Calculated properties

In6AlN7 (I-4m2) by PET-OMAD-S (machine-learned potential) → G$_{VRH}$ 55.26 GPa, aggregate Young's modulus Y (VRH) 146.4 GPa, elastic stiffness coefficient c$_{11}$ 231.1 GPa, elastic stiffness coefficient c$_{12}$ 67.71 GPa, elastic stiffness coefficient c$_{13}$ 118.4 GPa, elastic stiffness coefficient c$_{33}$ 178.9 GPa
NaCrSe2 (R-3m), +3% shear strain between [0001] and [1-100] by PBEsol → lowest optical-branch frequency at the BZ center (negative for an imaginary mode) 111.3 cm-1
MnPdNa$_{2}$F$_{7}$ (Imma) by PBE+U → maximum local spin moment 4.480 μB
4H-zinc sulfide (P6$_{3}$mc), under biaxial strain of -1.5% in the (0001) plane by PBE (remark: without LO-TO splitting) → highest Γ-point phonon frequency 331 cm-1; vs measured: unstrained ZnS (F-43m): highest zone-centre phonon 276.9 cm⁻¹ (inelastic neutron scattering at room temperature)
GaInN2 (R-3m) by PET-OMAD-S (machine-learned potential) → average volume per atom 11.0 A^3/atom
TiSiC2 (P63mc), +3% biaxial strain in the (0001) plane by HSE06 → computed E$_{g}$ (direct) 2.196 eV
NbZrN$_{2}$ (I4$_{1}$/amd), under biaxial strain of +2% in the (001) plane by optB88-vdW (remark: doubtful: it includes the strain energy of another functional's geometry) → elastic strain energy -10.63 meV per atom
MnSr$_{2}$O$_{3}$ (Immm) by SevenNet-0 (machine-learned potential) → bulk modulus B 76 GPa